Computed values

compound; space group; case; functional; remark; result; experimental value
Si3CGe2; P3m1; (11-20) surface, 7.3 Å film; DFT-PBE; doubtful: it includes the strain energy of another functional's geometry; surface formation energy 0.6 J/m2; -
ZrMoN2 (zirconium molybdenum nitride); No. 187; (11-20) facet, 7.5 Å film; DFT-PBE; -; electronic DOS in a window of about ±0.2 eV centered on the Fermi energy 0.718 states/eV per atom; -
SiGe; No. 119; -; DFT-HSE06; -; theoretical electronic band gap 1.1 eV; Si0.5Ge0.5 (alloy, amorphous): optical gap 1.45 eV (film, hydrogenated a-Si,Ge:H, about 50 at.% Ge, glow discharge, Tauc plot)
c-BP; -; (110) facet, 19.2 Å film; DFT-PBE; -; electron affinity (EA) 5.1 eV; -
Na3Cl2Br; P-6m2; neutral Na vacancy (next to 6 Cl), 24-atom cell, from the pure elements; DFT-PBE; -; defect formation energy 4.1 eV; -
Mg3ZnTe2Se2; Cmmm; -; LAK; doubtful: it includes the strain energy of another functional's geometry; enthalpy of mixing ΔH_mix from the Cmmm end members Mg3ZnTe4 and Mg3ZnSe4 39.22 meV atom⁻¹; -
SnC3Si8; No. 8; -; DFT (LDA); doubtful: it includes the strain energy of another functional's geometry; E_form 0.2 eV/atom; -
L10 CuAu; -; -; DFT-PBE; -; "electronic DOS in a window of about ±0.2 eV centered on the Fermi energy 0.309 states/eV per atom; average Fermi velocity 10.47 10⁵ m/s"; -
MoSSe; No. 187; Bi(Mo) (next to 6 S), 1 in 8; optB88-vdW; doubtful: it includes the strain energy of another functional's geometry; substitution energy E_sub 5.3 eV; -
HfTa4C5; C2/m; (100) surface, 4.6 Å film; DFT-PBEsol; -; electron work function 4.5 eV; -
FeSb2 (iron antimonide); -; thin film exposing the (010) face, about 13 Å thick, with P for the outermost Sb; DFT-PBEsol; -; electron work function 4.7 eV; -
HfZrSe4 (hafnium zirconium selenide); No. 13; 2D slab, 2 layers; rev-vdW-DF2; -; direction-averaged hole mass m_h (harmonic mean) 0.177 m0; -
CdHgS2 (cadmium mercury sulfide); No. 160; neutral F(i), 28-atom cell; DFT-r2SCAN; -; largest displacement magnitude among host-lattice atoms 0.218 angstrom; -
Rb-Au compound RbAu; No. 221; -; DFT-PBE; -; "cell length a 4.195 angstrom; density ρ 6.355 g/cc; ⟨d_NN⟩ 3.633 angstrom; average distance from Rb to its 8 nearest neighbors 3.633 angstrom"; a = 4.098 Å (single crystal, single-crystal structure refinement), density 6.78 g/cm³ (CsCl type)
β-Si3N4; P63/m; (0001) surface, 5.8 Å film; DFT-PBEsol; -; surface formation energy 2.8 J/m2; Si3N4 (phase not stated): mean surface energy 1.8 J/m² (clean powder)
HfMoN2 (hafnium molybdenum nitride); No. 174; -; PET-OMat-S (machine-learned potential); -; "G_Hill 134.5 GPa; polycrystalline Young's modulus (Hill) 346.7 GPa; C11 430.5 GPa; C12 221.3 GPa; C13 155.7 GPa; C33 541.7 GPa"; -
PtTiSeS2Te; -; 2D slab; WC; doubtful: it includes the strain energy of another functional's geometry; E_form -0.7 eV/atom; -
CrLiPBr; No. 156; (11-20) facet, 7.0 Å film; DFT-r2SCAN; -; maximum local spin moment 3.649 μB; -
TaTe4; P4/mcc; (110) surface, 9.2 Å film; HSEsol; -; theoretical electronic band gap 0.0 eV; bulk TaTe4 (P4/mcc): band gap 0 eV (metallic, no gap)
graphite (C); No. 194; 2D slab, 2 layers; rev-vdW-DF2; doubtful; electron work function 4.4 eV; C (graphene, P63/mmc): work function 4.34 eV (monolayer, film)
AlBP2; -; 2D slab; PBE+D3; -; theoretical electronic band gap 1.7 eV; -
B2 AlSc; No. 221; Au(Al), 1 in 16; DFT-r2SCAN; -; "cell length a 3.375 angstrom; mean dopant–neighbour distance over the 8 closest atoms 2.915 angstrom; ΔV/V (per-atom volumes) 0.519 %"; -
SnHfNb2S8; P3m1; -; PBE+D3(BJ); -; "cell length a 3.488 angstrom; c lattice constant 23.02 angstrom"; -
Sn3GeS8; No. 10; 2D slab, 2 layers; r2SCAN+D3(BJ); -; "⟨d_NN⟩ 2.500 angstrom; thickness t measured between outermost atomic centres 9.005 angstrom; mean interlayer spacing ⟨d⟩ 5.970 angstrom"; -